Sc$_2$InAl$_2$N$_5$ (R$\bar{3}$m), +2% uniaxial deformation along [0001], cell otherwise fixed by PBEsol → mean nearest-neighbor separation 2.171 Å, minimum first-shell coordination distance d$_{min}$ of Sc 2.203 Å, distance from scandium to the furthest atom in its first coordination sphere 2.229 Å
RhCo$_2$Ni (P3m1) by LDA → calculated bandgap 0.00 eV
CrTiCN (R3m), (0001) biaxial strain, ε = -3% by PBE → average DOS within approximately ±0.2 eV of the Fermi level 0.699 states/eV per atom, average band velocity magnitude at E$_F$ 2.179 10⁵ m/s, spin polarization near the Fermi level 42.40 %
Ca$_2$VTaO$_6$ (P2$_1$/m) by PBE+U → magnetic moment 0.00 Bohr magnetons per atom
Hg2FI (I4mm) by SevenNet-0 (machine-learned potential) → volume 31.5 Å³ per atom
InGa3Se4 (P3m1) by r2SCAN+D3(BJ) → unit-cell edge length a 3.816 Å, cell parameter along the c axis 32.53 Å, mass per unit volume 5.181 g/cm³, mean nearest-neighbor separation 2.496 Å
CdHgTe$_2$ (P3m1), under biaxial strain of +1.5% in the (0001) plane, other dimensions fixed by LDA (remark: without LO-TO splitting) → highest-frequency Γ mode without LO–TO splitting 143 cm-1
GaP (R-3m) by GFN1-xTB (tight binding) → volume 23.6 Å³ per atom; vs experiment: GaP (F-43m): volume = 20.24 Å³/atom (diffraction)
MnP-type PdSi by r2SCAN → volume 14.8 Å³ per atom; vs experiment: volume = 14.51 Å³/atom (diffraction)
IrSi (Pm$\bar{3}$m), with the lattice vectors of CoSi by LDA → average DOS within approximately ±0.2 eV of the Fermi level 0.872 states/eV per atom, average band velocity magnitude at E$_F$ 4.196 10⁵ m/s
InGaAs$_2$ (Aem2), uniaxial strain ε = -1% along [001] by r2SCAN → strain energy E$_s$ 0.535 meV atom⁻¹, applied uniaxial stress (σ > 0 for tension) -0.642 GPa
SnGe$_9$ (Imm2) by r2SCAN (remark: doubtful: it includes the strain energy of another functional's geometry) → formation enthalpy 0.02 eV atom⁻¹